Calculated properties

BaF₆Ti (P2/m, no. 10) by r²SCAN => volume per atom 15.2 A^3/atom
AsBi₄BrO₄ (C2/m, no. 12) by GGA-PBEsol => volume per atom 19.6 A^3/atom
Y2AlBN4 (Cm), at 7.5 GPa by r²SCAN => volume per atom 12.4 A^3/atom
CsCl-type ITl by GGA-PBEsol => volume per atom 35.4 A^3/atom; vs experiment: volume = 36.99 Å³/atom (diffraction)
LiBSe2 (P3m1), -1.5% biaxial strain in the (0001) plane by revPBE+D3(BJ) => volume per atom 16.9 A^3/atom
CdCu₂ (I4/mmm, no. 139) by PET-OMat-S (machine-learned potential) => volume per atom 14.8 A^3/atom
klockmannite CuSe, +1% isotropic strain within the (0001) plane by GGA-PBEsol => volume per atom 19.8 A^3/atom; vs experiment: unstrained CuSe (P63/mmc): volume = 19.31 Å³/atom (diffraction)
MoSe₂TaTe₂ (P6̄m2, no. 187), +1.2% isotropic strain within the (0001) plane by rev-vdW-DF2 => volume per atom 23.8 A^3/atom
cubic O₂Ti (Fm3̄m, no. 225) by GGA-PBEsol => volume per atom 9.1 A^3/atom; vs experiment: O2Ti (P42/mnm): volume = 10.41 Å³/atom (diffraction)
NW (P6₃mc, no. 186), +1.2% isotropic strain within the (101̄0) plane by PET-OMat-S (machine-learned potential) => volume per atom 12.1 A^3/atom; vs experiment: unstrained NW (P-6m2): volume = 10.23 Å³/atom (diffraction)
HfNb5C5 (Cm) by PET-OMat-S (machine-learned potential) => volume per atom 12.6 A^3/atom
BN₂Sc (R3m, no. 160) by r2SCAN+SOC => volume per atom 10.0 A^3/atom
Pt₃Se₈Zr (P2/m, no. 10), +1.6% isotropic strain within the (001) plane by PBE+D3(BJ) => volume per atom 21.6 A^3/atom
W3MoS2Se6 (P3m1), -3% uniaxial strain along [1-100] by rev-vdW-DF2 => volume per atom 19.9 A^3/atom
ordered MgGe₀.₅Si₀.₅O₃ (R3, no. 146) by PBE+U => volume per atom 9.6 A^3/atom
RbKCl2 (P4/mmm) by PBE+D3(BJ) => volume per atom 33.4 A^3/atom
Cu2AuIn2 (P3m1), -2% biaxial strain in the (10-10) plane by GGA-PBEsol => volume per atom 17.2 A^3/atom
Ti2PtNiGe2 (P-4m2) by SevenNet-l3i5+D3(BJ) (machine-learned potential) => volume per atom 15.9 A^3/atom
half-Heusler GeHfPt by GGA-PBE => volume per atom 19.6 A^3/atom
MnNi₃ (P4/mmm, no. 123), under uniaxial strain of -1.6% in the [001] direction by GGA-PBE => volume per atom 11.1 A^3/atom; vs experiment: unstrained MnNi3 (Pm-3m): volume = 11.60 Å³/atom (diffraction)
ordered Mg₀.₅Zn₀.₅O (R3m, no. 160), -2.25% isotropic strain within the (101̄0) plane by GGA-PBEsol => volume per atom 11.6 A^3/atom
ordered Ga₀.₂₅Al₀.₇₅Sb (Pmm2, no. 25) by PET-MAD-S 1.6 (machine-learned potential) => volume per atom 28.0 A^3/atom
Ag by r²SCAN => volume per atom 17.3 A^3/atom; vs experiment: volume = 17.06 Å³/atom (diffraction)
Ag₃Na₅O₄ (I4/mmm, no. 139) by GGA-PBE => volume per atom 16.4 A^3/atom
tetragonal WSi2 (I4/mmm), -3% uniaxial strain along [100] by rev-vdW-DF2 => volume per atom 13.4 A^3/atom; vs experiment: unstrained WSi2 (I4/mmm): volume = 13.48 Å³/atom (diffraction)
HfTi3O8 (Immm) by MACE-MPA-0 (machine-learned potential) => volume per atom 11.2 A^3/atom
WSiC2 (Cm), +1% uniaxial strain along [100] by GGA-PBEsol => volume per atom 11.6 A^3/atom
Pb3HfZr2S9 (P3m1) by GGA-PBEsol => volume per atom 25.2 A^3/atom
beta-AlNi, under uniaxial strain of +2% in the [111] direction by GGA-PBEsol => volume per atom 11.9 A^3/atom; vs experiment: unstrained AlNi (Pm-3m): volume = 11.96 Å³/atom (diffraction)
ordered Ga₀.₁₂₅Al₀.₈₇₅N (P3m1, no. 156), -0.75% isotropic strain within the (0001) plane by GGA-PBE => volume per atom 10.7 A^3/atom
FeMnNi₅Pt (P4/mmm, no. 123), -1.5% isotropic strain within the (100) plane by MACE-MPA-0 (machine-learned potential) => volume per atom 11.8 A^3/atom
F₃O₄PPt₃ (R3, no. 146) by vdW-DF-cx => volume per atom 15.1 A^3/atom